Calculated properties

RbPuSiS4 (space group P-1, No. 2) was studied in r²SCAN+rVV10, where its calculated VBM–CBM gap equals 0.8 eV. the Mg-Hf-Rh-Pd compound MgHfRhPd (space group F-43m, No. 216) was studied in r²SCAN, where its calculated VBM–CBM gap equals 0.0 eV. CsAuPSeS2 (space group C2/m, No. 12) was studied in HSE, where its calculated VBM–CBM gap equals 2.4 eV. C20H34N6NiO4 (space group P-1) was studied in r²SCAN+rVV10, where its calculated VBM–CBM gap equals 1.5 eV. Within HSE, BaMgS2 (barium magnesium sulfide) (space group Pnma, No. 62) is found to have a calculated VBM–CBM gap of 3.3 eV. LiCeZr2N4 (lithium cerium zirconium nitride) (space group Cmcm, No. 63) was studied in HSE, where its calculated VBM–CBM gap equals 0.0 eV. CuV3(PO4)4 (space group Pm, No. 6) was studied in HSE, where its calculated VBM–CBM gap equals 1.6 eV. Sr4MnRuO8 (strontium manganese ruthenium oxide) (space group P4/mmm, No. 123) was studied in HSE, where its calculated VBM–CBM gap equals 0.0 eV. Within HSE, TlPd2Se3 (space group P-3m1) is found to have a calculated VBM–CBM gap of 0.6 eV. Within HSE, CsAuC2 (cesium gold carbide) (space group P4/mmm, No. 123) is found to have a calculated VBM–CBM gap of 2.8 eV. Within HSE, CaAl2S4 (space group Pnma) is found to have a calculated VBM–CBM gap of 3.9 eV. When CaAl2S4 (Fddd) is measured, the band gap is 4.83 eV (single crystal, 13 K, optical absorption). Li4Y3PaTe8 (lithium yttrium protactinium telluride) (space group R-3m, No. 166) was studied in r²SCAN+rVV10, where its calculated VBM–CBM gap equals 0.0 eV. Li3NdEr2Se6 (lithium neodymium erbium selenide) (space group C2/m, No. 12) was studied in HSE (remark: 4f levels left out), where its calculated VBM–CBM gap equals 2.3 eV. PbBeSi2O6 (space group C2/c) was studied in HSE, where its calculated VBM–CBM gap equals 4.9 eV. Within HSE, Cs2Cu2ZrS4 (cesium copper zirconium sulfide) (space group C222, No. 21) is found to have a calculated VBM–CBM gap of 3.0 eV. Within r²SCAN, LiAgSO4 (space group I-4, No. 82) is found to have a calculated VBM–CBM gap of 3.3 eV.